Calculated properties

Task: estimate the MACE-MPA-0 (machine-learned potential) result for NiB (space group Cmcm) (+3% shear strain between [010] and [100]) (remark: without LO-TO splitting).
Answer: highest zone-center phonon frequency 694 cm-1

Q: What does GGA-PBEsol give for NiNb₅ (space group Cmmm) ((001) biaxial strain, ε = +1%) (remark: without LO-TO splitting)?
A: The highest zone-center phonon frequency is 252 cm-1.

Q: What does r²SCAN give for Bi₂OS₂ (space group Ibam) ([100]–[001] shear strain: +3%) (remark: without LO-TO splitting)?
A: The highest zone-center phonon frequency is 449 cm-1.

Task: estimate the SevenNet-l3i5 (machine-learned potential) result for Ga₃Y₆Cd₂Si (space group I4mm) (remark: without LO-TO splitting).
Answer: highest zone-center phonon frequency 204 cm-1

Q: What does GGA-PBEsol give for Ga₃In₃Y₂N₈ (space group P3m1) (remark: without LO-TO splitting)?
A: The highest zone-center phonon frequency is 701 cm-1.

Task: estimate the MACE-MPA-0 (machine-learned potential) result for AuCu5Sn2 (space group I4/mmm) (remark: without LO-TO splitting).
Answer: highest zone-center phonon frequency 189 cm-1

Task: estimate the GGA-PBEsol result for Ga₂La₃ (space group I4/mmm) (remark: without LO-TO splitting).
Answer: highest zone-center phonon frequency 132 cm-1

Task: estimate the HSE result for IrGe (space group P213) (remark: without LO-TO splitting).
Answer: highest zone-center phonon frequency 228 cm-1

Q: What does GAM give for Ga₃InPAs₃ (space group R3m) (+3% uniaxial deformation along [11̄00]) (remark: without LO-TO splitting)?
A: The highest zone-center phonon frequency is 312 cm-1.

Q: What does PET-OMat-S (machine-learned potential) give for GaMoNbSc (space group P4mm) ((110) biaxial strain, ε = +0.5%) (remark: without LO-TO splitting)?
A: The highest zone-center phonon frequency is 248 cm-1.

Task: estimate the r²SCAN result for MnCd₂S₃ (space group P6₃mc) (remark: not the ground state; without LO-TO splitting).
Answer: highest zone-center phonon frequency 324 cm-1

Task: estimate the r²SCAN result for In₂Al₅As₄Bi₃ (space group R3m) (in the unit cell of In₂Al₅As₄Sb₃) (remark: without LO-TO splitting).
Answer: highest zone-center phonon frequency 379 cm-1

Q: What does HSE give for ZnAuPd (space group I4mm) ((001) biaxial strain, ε = +0.75%) (remark: without LO-TO splitting)?
A: The highest zone-center phonon frequency is 180 cm-1.

Task: estimate the GGA-PBEsol result for InBAl3Sb5 (space group Imm2) (remark: without LO-TO splitting).
Answer: highest zone-center phonon frequency 458 cm-1

Q: What does HSE give for GaZn₂Sc₃ (space group P3̄m1) ((0001) biaxial strain, ε = +1.6%) (remark: without LO-TO splitting)?
A: The highest zone-center phonon frequency is 234 cm-1.

Task: estimate the GGA-PBEsol result for AgPdSrMg (space group R3m) (remark: without LO-TO splitting).
Answer: highest zone-center phonon frequency 277 cm-1

Task: estimate the r²SCAN result for Sc2PdAl3 (space group R-3m) (remark: without LO-TO splitting).
Answer: highest zone-center phonon frequency 442 cm-1

Task: estimate the GGA-PBEsol result for alpha-germanium telluride ((101̄0) biaxial strain, ε = -1.6%) (remark: without LO-TO splitting).
Answer: highest zone-center phonon frequency 123 cm-1
Experiment gives unstrained GeTe (R3m) a highest zone-centre phonon of 123 cm⁻¹ (Raman).

Task: estimate the PET-OMat-S (machine-learned potential) result for LiIn₄I₅ (space group R3̄m) (remark: without LO-TO splitting).
Answer: highest zone-center phonon frequency 204 cm-1

Q: What does HSE give for InAgGeSe₄ (space group I4̄) (+0.5% uniaxial deformation along [001]) (remark: without LO-TO splitting)?
A: The highest zone-center phonon frequency is 281 cm-1.

Task: estimate the GGA-PBEsol result for dimanganese nitride (space group P6₃/mmc) (at p = 6 GPa) (remark: without LO-TO splitting).
Answer: highest zone-center phonon frequency 628 cm-1

Q: What does SevenNet-l3i5 (machine-learned potential) give for CaPbO2S (space group P4mm) (remark: without LO-TO splitting)?
A: The highest zone-center phonon frequency is 446 cm-1.

Q: What does GGA-PBEsol give for NbCrSr₂O₆ (space group C2/m) (under uniaxial strain of +3% in the [010] direction, other dimensions fixed) (remark: not the ground state; without LO-TO splitting)?
A: The highest zone-center phonon frequency is 776 cm-1.

Task: estimate the LDA result for γ-CuI (space group F-43m) (at 1 GPa) (remark: without LO-TO splitting).
Answer: highest zone-center phonon frequency 163 cm-1
In the lab, CuI (F-43m) at ambient pressure shows a highest zone-centre phonon of 133 cm⁻¹ (single crystal, 80 K, Raman).

Q: What does r²SCAN give for NiCo₂Ru₂ (space group P2/m) ((001) biaxial strain, ε = -2%) (remark: without LO-TO splitting)?
A: The highest zone-center phonon frequency is 281 cm-1.

Q: What does r²SCAN give for RuAsTe (space group P21/c) (remark: without LO-TO splitting)?
A: The highest zone-center phonon frequency is 294 cm-1.

Q: What does PET-OMat-S (machine-learned potential) give for CdHg₄Se₂Te₃ (space group Imm2) ((010) biaxial strain, ε = +1%) (remark: without LO-TO splitting)?
A: The highest zone-center phonon frequency is 150 cm-1.

Q: What does HSE give for CoW (space group Pmma) (remark: without LO-TO splitting)?
A: The highest zone-center phonon frequency is 261 cm-1.

Q: What does HISS give for D022 VAl3 (space group I4/mmm) (+1% biaxial strain in the (110) plane) (remark: without LO-TO splitting)?
A: The highest zone-center phonon frequency is 415 cm-1.

Task: estimate the HSE result for In3AlP3Sb (space group Pmm2) (remark: without LO-TO splitting).
Answer: highest zone-center phonon frequency 395 cm-1

Q: What does HSE give for GaCoMn₂ (space group F4̄3m) (remark: doubtful; without LO-TO splitting)?
A: The highest zone-center phonon frequency is 246 cm-1.

Q: What does PET-OMat-S (machine-learned potential) give for GaAl2N2As (space group I-4m2) (remark: without LO-TO splitting)?
A: The highest zone-center phonon frequency is 577 cm-1.